{"formula": "berlinite (AlPO4)", "sg": "P3121", "xc": "HSE06", "calculated minimum vertical gap between the valence and conduction bands [eV]": 7.91}
{"formula": "LaYN2", "sg": "P4/nmm", "xc": "HSE06", "calculated minimum vertical gap between the valence and conduction bands [eV]": 1.06, "calculated band gap with SOC [eV]": 0.58}
{"formula": "MgZn₄O₅", "sg": "P4₂/m", "experimental value": "Zn0.8Mg0.2O (alloy, Fm-3m): smallest direct gap = 4.73 eV (film, abstract says band gap)", "xc": "HSE06", "calculated minimum vertical gap between the valence and conduction bands [eV]": 2.97}
{"formula": "FrRaSiPN₄", "sg": "Cmc2₁", "xc": "HSE06", "calculated minimum vertical gap between the valence and conduction bands [eV]": 3.53}